Compound  Symmetry  Case  Method  Remark  Result  measured
B2NP  I-42d  -  GFN1-xTB (tight binding)  -  directional harmonic mean hole mass ⟨1/mh*⟩⁻¹ 1.393 m0; Hill shear modulus 205.2 GPa; Young's modulus (Voigt–Reuss–Hill average) 480.4 GPa; second-order elastic constant C11 462.4 GPa; second-order elastic constant C12 133.1 GPa  -
VWSi  F-43m  -  PET-OMat-S (machine-learned potential)  -  average volume per atom 17.3 Å^3/atom  -
L12 YPt3  Pm-3m  -  DFT (r2SCAN)  doubtful  electronic DOS in a window of about ±0.2 eV centered on the Fermi energy 0.673 states/eV per atom  -
trigonal Sc-Rh-Au compound Sc3RhAu2  P-3m1  -  PET-OMAD-S (machine-learned potential)  -  transverse sound velocity vt of the polycrystalline aggregate 2.079 km/s; Debye temperature from elastic wave velocities 265.3 K  -
tetragonal ordered AlAs0.5Sb0.5  P-4m2  +2% biaxial strain parallel to (001)  PET-OMat-S (machine-learned potential)  -  strain-induced change in total energy 5.713 meV/atom; average in-plane stress (tensile positive) 1.665 GPa  -
trigonal YScInN3 (yttrium scandium indium nitride)  P3m1  -  DFT-PBEsol  doubtful  directional harmonic mean hole mass ⟨1/mh*⟩⁻¹ 0.412 m0  -
hcp Hf  P63/mmc  -  DFT (r2SCAN)  -  bulk resistivity × MFP, c direction 12.44 10⁻¹⁶ Ω m²  -
tetragonal Al2BAs3  I-4m2  -  GW (G0W0 from PBE)  -  theoretical lowest direct band-gap energy E_dir 1.556 eV  -
trigonal In2ScN3 (indium scandium nitride)  P-3m1  -  PET-OMAD-S (machine-learned potential)  -  average volume per atom 12.1 Å^3/atom  -
orthorhombic Ag-Al compound AgAl  Pmmn  -  DFT-PBEsol  -  electronic DOS in a window of about ±0.2 eV centered on the Fermi energy 0.230 states/eV per atom; avg. Fermi velocity vF 9.291 10⁵ m/s; orientationally averaged unscreened plasma frequency 6.477 eV; mean ρ0 × λ over crystal directions 13.56 10⁻¹⁶ Ω m²  -
zincblende zinc monoselenide  F-43m  +1.5% biaxial strain parallel to (001)  Stillinger-Weber (force field)  -  strain-induced change in total energy 2.997 meV/atom; average in-plane stress (tensile positive) 1.427 GPa  -
tetragonal ordered RuGe0.5Si0.5  P4/mmm  -  DFT-PBEsol  -  unit cell dimension a 2.950 Å; c-axis lattice parameter 5.933 Å; mass density 9.738 g/cm3; mean nearest-neighbour (NN) spacing 2.545 Å  -
trigonal La-Zn-Ag compound La3Zn2Ag  P-3m1  -  DFT (r2SCAN)  -  average volume per atom 27.0 Å^3/atom  -
zincblende aluminum monophosphide  F-43m  under uniaxial strain of +1% in the [111] direction  GFN1-xTB (tight binding)  -  average volume per atom 21.6 Å^3/atom  -
orthorhombic Li2SiO3 (dilithium metasilicate)  Cmc21  -  DFT-PBEsol  -  formation energy from the elements -2.62 eV per atom  formation enthalpy = -1648.1 kJ/mol (298 K)
B2 TiRu  Pm-3m  -  DFT-PBEsol  -  electronic DOS in a window of about ±0.2 eV centered on the Fermi energy 0.268 states/eV per atom; avg. Fermi velocity vF 6.644 10⁵ m/s; orientationally averaged unscreened plasma frequency 4.975 eV; mean ρ0 × λ over crystal directions 14.48 10⁻¹⁶ Ω m²  -
tetragonal B2AsSb  P-4m2  +1.2% biaxial strain parallel to (001)  DFT-PBEsol  without LO-TO splitting  highest optical phonon frequency at Γ 658 cm-1  -
211 MAX phase AlNb2C  -  under uniaxial strain of +1.2% in the [0001] direction  DFT-PBE  -  average volume per atom 14.7 Å^3/atom  -
trigonal CaCd2P2 (calcium cadmium phosphide)  P-3m1  -  DFT-PBEsol  -  average volume per atom 21.7 Å^3/atom  volume = 22.28 Å³/atom (diffraction)
rhombohedral ordered Mg0.5Zn0.5O  R3m  +1.5% biaxial strain parallel to (0001)  DFT-PBEsol  -  lowest zone-centre optic mode frequency (negative when imaginary) 120.0 cm-1  -
antifluorite dipotassium telluride  -  -  DFT (r2SCAN)  -  conduction-band effective mass 0.32 m0  -
rocksalt magnesium selenide  -  -  DFT-PBEsol  -  static εr 17.2  -
trigonal Nb3WAl2C2 (niobium tungsten aluminum carbide)  P3m1  -  DFT (r2SCAN)  without LO-TO splitting  highest optical phonon frequency at Γ 647 cm-1  -
tetragonal ordered ZnS0.5Se0.5  P-4m2  +1.5% biaxial strain parallel to (001)  Stillinger-Weber (force field)  -  average volume per atom 21.8 Å^3/atom  -
AgCuAl  F-43m  -  DFT-PBEsol  -  Debye temperature from elastic wave velocities 156.0 K  -
cubic Ta-W-Mo-Ir compound TaWMoIr  F-43m  -  MACE-MPA-0 (machine-learned potential)  -  bulk modulus B0 277 GPa  -
wurtzite boron monophosphide  P63mc  -  DFT-PBEsol  -  second-order elastic constant C13 28.21 GPa; second-order elastic constant C33 464.6 GPa; second-order elastic constant C44 133.7 GPa; ν (Hill average) 0.135; empirical Vickers hardness estimate 24.72 GPa; polycrystalline longitudinal elastic wave velocity vl 11.37 km/s  BP (F-43m): Poisson's ratio = 0.19; BP (sphalerite, F-43m): microindentation hardness = 37 GPa (low-temperature form)
3C-carborundum  -  under uniaxial strain of +2% in the [001] direction, other dimensions fixed  DFT-PBEsol  -  strain-induced change in total energy 4.809 meV/atom; σ (uniaxial, tension positive) 7.718 GPa  -
HfRh3  Pm-3m  -  LAK  -  average volume per atom 15.7 Å^3/atom  volume = 14.96 Å³/atom (diffraction)
rocksalt zirconium(III) nitride  -  -  DFT (r2SCAN)  -  electronic DOS in a window of about ±0.2 eV centered on the Fermi energy 0.324 states/eV per atom; avg. Fermi velocity vF 10.46 10⁵ m/s; orientationally averaged unscreened plasma frequency 8.923 eV; mean ρ0 × λ over crystal directions 6.657 10⁻¹⁶ Ω m²  ZrN (Fm-3m): plasma energy = 7.35 eV (film, 295 K, Drude-Lorentz fit to published optical spectra)
Cu2O  Pn-3m  at 16 GPa  TPSS  -  average volume per atom 11.8 Å^3/atom  Cu2O (Pn-3m) at ambient pressure: volume = 12.97 Å³/atom (diffraction)
TaW2  I4/mmm  -  rev-vdW-DF2  -  formation energy from the elements -0.11 eV per atom  -